Computed values

InBi (P63/mmc, hexagonal) by r2SCAN => theoretical band gap 0.00 eV
θ-CuGa2 (P4/mmm) by PW91 => theoretical band gap 0.00 eV
WMoSe4 (C2/m), sheet, 2 layers by HSE06@PBE => theoretical band gap 1.67 eV [expt.: Mo0.5W0.5Se2 (monolayer, P63/mmc): optical gap 1.65 eV (monolayer, 12 K, photoluminescence)]
B20 RuGe by r2SCAN => theoretical band gap 0.20 eV [expt.: band gap 0.15 eV (B20 cubic, ceramic, electrical resistivity)]